DFT results

Al2 Cu2 Hf2 Ir1 Pt1 in No. 115 / DFT-PBEsol / DOS near EF (about ±0.2 eV) 0.500 states/eV per atom
Ag1 Cu1 Ti1 in No. 107, cell parameters taken from ZrAgCu / WC / DOS near EF (about ±0.2 eV) 0.594 states/eV per atom / Fermi-surface average of vF 2.676 10⁵ m/s / spin polarization near the Fermi level 25.90 % / highest spin moment of any atom 0.464 Bohr magnetons
Ir2 Ta1 Zr1 in No. 6 / DFT-r2SCAN / formation energy per atom -0.79 eV per atom
Ge2 O7 Sc1 Y1 in No. 5 / r²SCAN50 / theoretical energy gap 9.42 eV
Nb1 Sc1 Sn1 in No. 129 / DFT-PBEsol / DOS near EF (about ±0.4 eV) 0.805 states/eV per atom / frequency of the highest optical mode at Γ in the computed cell 235.4 cm-1
Ge3 Mg1 O4 in No. 107 / rVV10 / V/N 15.2 Å³/atom
magnesia (MgO) in No. 225, -1% strain applied along the [001] axis / optPBE-vdW / V/N 9.5 Å³/atom; vs lab value: unstrained MgO (Fm-3m): volume 9.35 Å³/atom (300 K, diffraction)
Pd3 Pt1 Si2 in No. 122 / DFT-PBEsol / V/N 15.1 Å³/atom
LiCu3TiTe4 in P-43m / WC (remark: without LO-TO splitting) / top zone-centre optical mode 345 cm-1
ordered InP0.6As0.4 in No. 160 / PET-MAD-S 1.6 (machine-learned potential) / B0 61 GPa
Hf1 Mo1 Ta1 W1 in No. 35 / DFT-r2SCAN / V/N 17.4 Å³/atom
Ag1 Ca1 Ge1 in No. 194 / DFT (LDA) (remark: doubtful) / DOS near EF (about ±0.2 eV) 0.511 states/eV per atom